Computed values

With optB88-vdW, we obtain for InAl2P3 in I-4m2 a calculated band gap of 1.74 eV.
Experimentally, bulk MgHg2 (tI6 (MoSi2), I4/mmm) has a band gap of 0 eV (a metal, no gap). Calculations on the (001) surface of MgHg2 in C2/m (6.8 Å film) with GGA-PBEsol yield a calculated band gap of 0.00 eV.
Experimentally, bulk ScN (Fm-3m) has a band gap of 0.9 eV. With HSE06, we obtain for a (001)-oriented cubic ScN surface (slab thickness = 4.5 Å) a calculated band gap of 1.53 eV.
With LDA, we obtain for the (11-20) surface of Al2CS in R3m (13.8 Å film) a calculated band gap of 0.75 eV.
With r2SCAN+rVV10, we obtain for ZrNiAl-type YPdAl a calculated band gap of 0.00 eV.
In the lab, GeBiSbTe4 (trigonal, R-3m) shows a band gap of 0.2 eV. With HSE06@PBE, we obtain for GeBiSbTe4 in P2_1/m a calculated band gap of 0.67 eV.
With HSE06, we obtain for CsK3S6 in Cm a calculated band gap of 2.50 eV.
In experiments on bulk MgSiN2 (Pna21), the band gap is 5.6 eV (X-ray emission and absorption). With PBE0@PBE, we obtain for a (11-20)-oriented MgSiN2 surface in P3m1 (slab thickness = 4.7 Å) a calculated band gap of 3.52 eV.
With HSE06@PBE, we obtain for α-KHF2 a calculated band gap of 9.40 eV.
Calculations on the (010) surface of ScInN2 in Pmmn (9.1 Å film) with GGA-PBEsol yield a calculated band gap of 1.41 eV.
With LDA (VWN), we obtain for Ta3C2N in R32 a calculated band gap of 0.00 eV.
With GGA-PBE, we obtain for a (0001) slab of Tl (about 14 Å thick, with indium in place of the outermost thallium) a calculated band gap of 0.00 eV.
With GGA-PBE, we obtain for In6PNAs2Sb2 in P1 a calculated band gap of 0.00 eV.
When GaP (P63mc) is measured, the band gap is 2.19 eV (nanostructure, film, 10 K, photoluminescence excitation). With HSE06@PBE, we obtain for wurtzite GaP in P6_3mc a calculated band gap of 2.03 eV.
In the lab, SnSSe (alloy, P-3m1) shows a band gap of 1.59 eV (nanostructure, diffuse reflectance). With PBE+D3(BJ), we obtain for a sheet of Janus SnSSe in P3m1 (4 layers) a calculated band gap of 0.44 eV.
Measurements on bulk HfO2 (phase not stated) find a band gap of 6.0 eV. With HSE06@PBE, we obtain for a (001)-oriented rutile HfO2 surface (slab thickness = 4.8 Å) a calculated band gap of 4.11 eV.